First-principles data

We ran PBEsol on Y3AgAl3Ge2 (yttrium silver aluminum germanide) in P-62m, no. 189 and found that its computed Eg is 0.00 eV. When rock-salt AgCl in Fm-3m (+1.6% uniaxial strain along [111], other dimensions held) is calculated with RS-DDH, the computed Eg is 2.89 eV. Measurements on unstrained AgCl (Fm-3m) find a band gap of 3.0 eV. We ran LDA on GeHf3C3Sn in Pmm2, no. 25 and found that its computed Eg is 0.00 eV. When Ta2WMo in P4/mmm is calculated with HSE12s, the computed Eg is 0.00 eV. We ran revTPSS on Cd2Zn2S3Se in Cmm2, no. 35 and found that its computed Eg is 1.32 eV. When InCu2PSe4 in I-42m, no. 121 is calculated with r2SCANh, the computed Eg is 0.73 eV. We ran HSE06 on K2SeI4 in I4/mmm, no. 139 ([001]–[110] shear strain: +2.25%) and found that its computed Eg is 2.17 eV. We ran HSE06 on Sn7S5Se2 in R-3m, no. 166 (using the Pb7S5Se2 cell parameters) and found that its computed Eg is 0.00 eV. When the Ba-La-Zn-In compound BaLaZn3In in P3m1, no. 156 is calculated with HSE06, the computed Eg is 0.00 eV. We ran HISS on Zr3Ti3Al2Si (zirconium titanium aluminum silicide) in P-62m, no. 189 and found that its computed Eg is 0.00 eV. We ran HSE06 on ScGaZnO4 (scandium gallium zinc oxide) in R3m, no. 160 (+1.5% biaxial strain parallel to (0001)) and found that its computed Eg is 4.25 eV. When α-cristobalite silica (+1% biaxial strain parallel to (110)) is calculated with DD-r2SCANH, the computed Eg is 10.48 eV. Experimentally, unstrained SiO2 (amorphous, fused silica) has a band gap of 9.0 eV (298 K). When Sn3Ge2CPb2 in R3m, no. 160 is calculated with PBEsol, the computed Eg is 0.00 eV. When FeNiPd2P2 in P-4m2 is calculated with HSE06, the computed Eg is 0.00 eV. When the Hf-Ti-Pt-W compound HfTiPt2W2 in Imm2, no. 44 is calculated with HSE03, the computed Eg is 0.00 eV. We ran HSE06+D3 on CdAt2 in R-3m, no. 166 (under 1 GPa pressure) and found that its computed Eg is 2.12 eV. When Cd5HgSe2Te4 in C2, no. 5 is calculated with HSE06, the computed Eg is 1.12 eV. When CaPtF (calcium platinum fluoride) in R-3m, no. 166 is calculated with BLYP, the computed Eg is 0.00 eV. We ran revTPSS on ZnCdHg2Te4 (zinc cadmium mercury telluride) in P-42m, no. 111 and found that its computed Eg is 0.18 eV. We ran WC on the W-Rh compound WRh in Pmma, no. 51 and found that its computed Eg is 0.00 eV. In the lab, WRh (phase not stated) shows a band gap of 0 eV (a metal, no gap). We ran HSE06 on wurtzite aluminum antimonide (-2.25% biaxial strain parallel to (0001)) and found that its computed Eg is 1.50 eV. In experiments on unstrained AlSb (zincblende, F-43m), the band gap is 1.58 eV (300 K). When TiTaNi2Al4 in Pmm2 (-2% uniaxial strain along [001]) is calculated with LDA, the computed Eg is 0.00 eV. When ZnCdSn2P2As2 in C2, no. 5 (uniaxial [001] strain of +3%, laterally clamped) is calculated with HSE06, the computed Eg is 0.71 eV. When RbSbF6 in Fm-3m (on the lattice of CsSbF6) is calculated with DD-PBE0, the computed Eg is 13.60 eV.